DFT results

YB3O6 (P-1) was studied in r2SCAN+rVV10, where its computed band gap equals 5.75 eV.

Within GGA-PBEsol, SnZr4B2N2 (P6_3mc, no. 186) is found to have a net moment of 0.00 μB/atom.

Within r²SCAN, the RuCo9Fe2(0001) surface (P-3m1, no. 164) is found to have a surface energy of 2.46 J/m2.

the Zn3Pd3RhLi(01-12) surface (R-3m, no. 166) was studied in r²SCAN, where its surface energy equals 1.70 J/m2.

Within r²SCAN, MgAgKSiO4 (Pc, no. 7) is found to have a bulk modulus of 78 GPa.

The (110) surface of W2Be3Si (P4332) was studied in r²SCAN, where its surface energy equals 2.49 J/m2.

Within LDA, Cu5PdSb3 (Pmmn, no. 59) is found to have a net moment of 0.00 μB/atom.

rankinite (tricalcium disilicate) was studied in r²SCAN, where its energy of formation equals -3.30 eV/atom. Experimentally, it has a formation enthalpy of -3942.6 kJ/mol, or -3.4052 eV/atom (rankinite, 298 K).

V19S36 (P1, no. 1) was studied in r²SCAN, where its largest atomic moment equals 1.73 μB, its magnetisation equals 0.27 T and its lead of parallel spins over the best other order equals 5 meV per magnetic atom.

beryllium aluminate (Pmma, no. 51) was studied in HSE, where its computed band gap equals 6.72 eV. When BeAl2O4 (Pnma) is measured, the band gap is 9.0 eV (single crystal, 300 K, estimate from VUV reflection and luminescence excitation spectra).

Nb31Se4S4 (C2/m) was studied in a learned potential, on slabs that it relaxed and DFT didn't, where its mean surface energy of the equilibrium shape, from slabs that a learned potential relaxed and DFT didn't equals 1.16 J/m², its share of the equilibrium shape on its main form of face, from slabs that a learned potential relaxed and DFT didn't equals 54 %, its flatness of the equilibrium shape, from slabs that a learned potential relaxed and DFT didn't equals 2.59, its elongation of the equilibrium shape, from slabs that a learned potential relaxed and DFT didn't equals 1.23 and its sphericity of the equilibrium shape, from slabs that a learned potential relaxed and DFT didn't equals 0.75.

V6CdPbTl4O24 (C2/m, no. 12) was studied in r2SCAN+U, where its volume equals 14.5 Å³/atom.

the Cu10Ag12Li12Se3I32(001) surface (P2, no. 3) was studied in r2SCAN+rVV10, where its surface energy equals 0.07 J/m2.

Within HSE, ordered Ga0.5Al0.5N (Pmc2_1, no. 26) is found to have a volume of 10.9 Å³/atom.

Within r²SCAN, Pt3NiTa2 (Pmm2, no. 25) is found to have a volume of 15.1 Å³/atom.

Within GGA-PBEsol, NiZnB2O5 (P-1, no. 2) is found to have a net moment of 0.00 μB/atom.